At the r2SCAN+D3(BJ) level, CO2 (P42/mnm) (started as P41212) (remark: doubtful: two programs disagree under rVV10) shows an average volume per atom of 14.0 A^3/atom. When CO2 (Pa-3) is measured, the volume is 14.82 Å³/atom (150 K, diffraction).
According to GGA-PBEsol, TaSi6CGe6 (R3m) has an average volume per atom of 19.8 A^3/atom.
At the GGA-PBEsol level, Cu3InSn3Bi (Pmm2) (at 4.5 GPa) shows an average volume per atom of 20.5 A^3/atom.
At the r²SCAN level, CoNi5Si3 (I-4m2) shows an average volume per atom of 12.0 A^3/atom.
According to HSE, Ta3Nb2CN4 (P3m1) has an average volume per atom of 10.8 A^3/atom.
At the SCAN+rVV10 level, half-Heusler TiNiPb (F-43m) shows an average volume per atom of 17.5 A^3/atom.
According to SevenNet-0 (machine-learned potential), CaTiSeO6 (P-31m) has an average volume per atom of 13.0 A^3/atom.
At the GGA-PBEsol level, Cs2TeO2F4 (I4/mmm) (at 4 GPa) shows an average volume per atom of 17.9 A^3/atom.
At the HSE level, Cr5B3 (I4/mcm) (biaxial ε∥ = +1.5%, (001) plane) shows an average volume per atom of 9.0 A^3/atom. Measurements on unstrained Cr5B3 (I4/mcm) find a volume of 9.18 Å³/atom (diffraction).
According to r²SCAN, Ti5WMn4 (P4/mmm) (at 12 GPa) has an average volume per atom of 12.9 A^3/atom.
At the r2SCAN+D3(BJ) level, C6H3F3 (C2/c) (at 4.5 GPa) shows an average volume per atom of 8.7 A^3/atom. In the lab, C6H3F3 (C2/c) at ambient pressure shows a volume of 11.65 Å³/atom (233 K, diffraction).
According to PET-OMAD-S (machine-learned potential), Pb3Hg5S8 (P3m1) has an average volume per atom of 28.4 A^3/atom.